Calculated properties

pyrite copper disulfide (0 0 1) (film thickness 11.4 Å) was studied in r2SCAN, where its mean nearest-neighbor separation equals 2.149 Å, its distance between the top and bottom atomic planes of the slab equals 9.888 Å and its shortest interatomic contact equals 2.016 Å.
Within HSEsol, a neutral Te antisite on the Sb site in a sheet of BiSbTe$_3$ (20-atom host supercell) (remark: doubtful: a missing or small moment may come from starting with too little spin, or none) is found to have an electron work function of 5.07 eV.
Within LDA, the (001) surface of CaI2 [Pnnm] (9.1 Å film) is found to have a theoretical band gap E$_g$ of 3.58 eV. Experimentally, bulk CaI2 (P-3m1) has a band gap of 6.0 eV.
Mg$_4$Se$_3$Te [Cm] was studied in PBEsol, where its shear modulus (VRH average) equals 14.15 GPa, its polycrystalline Young's modulus (Hill) equals 38.39 GPa, its ν (Hill average) equals 0.356, its speed of sound (longitudinal, polycrystalline) equals 4.289 km s⁻¹ and its v$_t$ (polycrystal) equals 2.026 km s⁻¹.
A neutral Be vacancy in zinc-blende BeS [F-43m] (54-atom cell) was studied in PBE, where its cell spin magnetic moment equals 2 μB and its maximum local spin moment equals 0.185 μB.
Within RPBE, CuCo (11$\bar{2}$0) [P$\bar{6}$m2] (film thickness 7.4 Å) is found to have a near-Fermi-level density of states (DOS, window half-width ≈ 0.2 eV) of 1.013 states/eV per atom, a near-E$_F$ spin polarization of -71.94 % and a maximum local spin moment of 1.824 μB.
A neutral Si interstitial in β-Si3N4 [P63/m] (28-atom cell, Si-rich) was studied in PBE+D3 (remark: doubtful: it includes the strain energy of another functional's geometry), where its formation energy E$_f$ equals 6.25 eV.
Within r2SCAN+D3(BJ), In$_3$Ag$_7$ [P3m1] is found to have a near-Fermi-level density of states (DOS, window half-width ≈ 0.4 eV) of 0.309 states/eV per atom.
Cd$_4$S$_3$Te (11$\bar{2}$0) [R$\bar{3}$m] (film thickness 9.7 Å) was studied in r2SCAN+D3(BJ)-ATM (remark: doubtful: it includes the strain energy of another functional's geometry), where its surface formation energy equals 0.74 J/m^2.
Within PET-OMAD-S (machine-learned potential), Al$_2$CS [R3m] is found to have a cell volume per atom of 15.3 Å^3/atom.
Ag$_3$NaGe$_2$S$_6$ [P1] was studied in MACE-MPA-0 (machine-learned potential), where its shear modulus (VRH average) equals 10.68 GPa, its polycrystalline Young's modulus (Hill) equals 29.47 GPa, its max. Γ phonon freq. (computed cell) equals 389.6 cm-1, its ν (Hill average) equals 0.380, its speed of sound (longitudinal, polycrystalline) equals 3.724 km s⁻¹ and its v$_t$ (polycrystal) equals 1.640 km s⁻¹.
Within optB86b-vdW, Ti$_2$SiGe [C2/m] is found to have a near-Fermi-level density of states (DOS, window half-width ≈ 0.4 eV) of 0.575 states/eV per atom.
A Na-for-Cd substitution in CdCaF$_4$ [P4/mmm] (1 out of 4) was studied in PBE, where its substitution energy equals 1.34 eV.
Within HSE06@PBE, the (100) surface of MgZnF4 [Cmmm] (13.4 Å film) is found to have an E$_{vac}$ − E$_{VBM}$ of 10.85 eV.
alumina (Al$_2$O$_3$) [R$\bar{3}$] was studied in PBE0@PBE, where its theoretical band gap E$_g$ equals 8.48 eV. Measurements on Al2O3 (R-3c) find a band gap of 8.8 eV.
Within LDA, TaVSb2O10 [Cm] is found to have a mass density of 5.805 g/cm³, a mean nearest-neighbor separation of 1.857 Å, a cell parameter a of 7.611 Å, a unit-cell parameter b of 7.493 Å, a c of 6.644 Å and an angle β between the conventional lattice vectors a and c of 106.4 °.
NiRuSi$_4$ (1 0 1) [P4/mmm] (film thickness 6.4 Å) was studied in PW91, where its near-Fermi-level density of states (DOS, window half-width ≈ 0.2 eV) equals 0.443 states/eV per atom.
Within PBE+D3, a Mg-for-Ga substitution in AlGa$_2$In$_5$Sb$_8$ [Amm2] (1 out of 4) is found to have a theoretical energy gap between occupied and unoccupied states of 0.000 eV.
The (11$\bar{2}$0) face of silver chromium diselenide (AgCrSe$_2$) [R3m] (film thickness 3.8 Å) was studied in PBE, where its mean nearest-neighbor separation equals 2.470 Å, its distance between the top and bottom atomic planes of the slab equals 2.482 Å and its shortest interatomic contact equals 2.403 Å.
IrTaSi (0 1 0) [Pnma] (film thickness 3.8 Å) was studied in PBE, where its near-Fermi-level density of states (DOS, window half-width ≈ 0.2 eV) equals 0.818 states/eV per atom.
Within PBE+D3, GaBAl$_6$N$_8$ [F$\bar{4}$3m] is found to have a directionally averaged hole effective mass (harmonic mean) of 0.657 mₑ.
Within LDA, a neutral Mo vacancy (next to 3 C) in AlMo$_4$CP$_2$ [P$\bar{3}$m1] (pure-element reservoirs, 32-atom supercell) (remark: doubtful: it includes the strain energy of another functional's geometry) is found to have a formation energy E$_f$ of 1.39 eV.
B1 cadmium oxide (1 1 0) (film thickness 6.8 Å) was studied in PBEsol (remark: doubtful: it includes the strain energy of another functional's geometry), where its surface formation energy equals 1.31 J/m^2. In experiments on CdO (Fm-3m), the mean surface energy is 0.5 J/m² (rough surface enthalpy from heat of dissolution of powder, heat of solution calorimetry).
Within PBE+rVV10L, NbTaO$_5$ (1 0 0) [Pmn2$_1$] (film thickness 7.7 Å) (remark: doubtful: it includes the strain energy of another functional's geometry) is found to have a surface formation energy of 0.74 J/m^2.
Within HSE06@PBE, Cd2SnO4 [Pbam] is found to have a theoretical E$_g$ (direct) of 2.034 eV.
Within r2SCAN, the (1 0 0) face of barium monosilicide (BaSi) [Cmcm] (film thickness 12.3 Å) is found to have a surface formation energy of 0.90 J/m^2.
Bi substituting for Ge (site 2 of 2) in CaMgGe2Si2 [R3m] (1 in 8) was studied in r2SCAN, where its near-Fermi-level density of states (DOS, window half-width ≈ 0.4 eV) equals 0.254 states/eV per atom.
HfV$_2$Si [Fm$\bar{3}$m] was studied in PBEsol (remark: doubtful), where its near-Fermi-level density of states (DOS, window half-width ≈ 0.2 eV) equals 0.947 states/eV per atom and its average band velocity magnitude at E$_F$ equals 1.909 10⁵ m/s.
The (101) surface of LaRu2P2 [I4/mmm] (3.8 Å film) was studied in PBEsol, where its near-Fermi-level density of states (DOS, window half-width ≈ 0.2 eV) equals 1.181 states/eV per atom.
Within PBE+D3(BJ), WNbS$_4$ [R3m] is found to have a cell parameter a of 3.228 Å and a c of 35.45 Å.
Within PET-OMat-S+D3(BJ) (machine-learned potential), a two-dimensional structure of Sb$_6$STe$_8$ [C2/m] (2-layer stack) is found to have a cleavage energy E$_{cl}$ of 0.39 J/m^2.
Within PBEsol, the (010) surface of AgInSn [Amm2] (3.5 Å film) is found to have a mean nearest-neighbor separation of 2.790 Å, a distance between the top and bottom atomic planes of the slab of 3.856 Å and a shortest interatomic contact of 2.783 Å.